antifluorite rubidium oxide was studied in r2SCAN, averaged at 300 K, where its mean hole mass equals 4.31 mₑ. Li3AuH (space group Pm-3m) was studied in DFT-r2SCAN, where its calculated band gap equals 0.00 eV. spinel HgAl2S4 was studied in DFT-r2SCAN, where its electron effective mass equals 0.17 electron masses. Heusler Ru2MnGe was studied in DFT-r2SCAN, where its magnetic moment equals 0.00 μB per atom. Tl6ZnS4 (space group P6_3mc, #186) was studied in DFT-HSE06, where its calculated band gap equals 1.05 eV. Measurements on Sr2SnO4 (Cmce) find an optical gap of 4.6 eV (roughly, at an unstated temperature, by optical absorption). Within DFT-HSE06, Ruddlesden-Popper Sr2SnO4 (space group I4/mmm) is found to have a calculated band gap of 4.51 eV. Measurements on SbO2 (Pna21) find a band gap of 3.26 eV (powder, UV-vis absorption at room temperature). antimony tetroxide (space group Pnna, #52) was studied in DFT-HSE06, where its calculated least direct gap equals 3.37 eV. thortveitite-type Mg2As2O7 (space group C2/m) was studied in r2SCAN+rVV10, where its formation energy equals -2.09 eV per atom.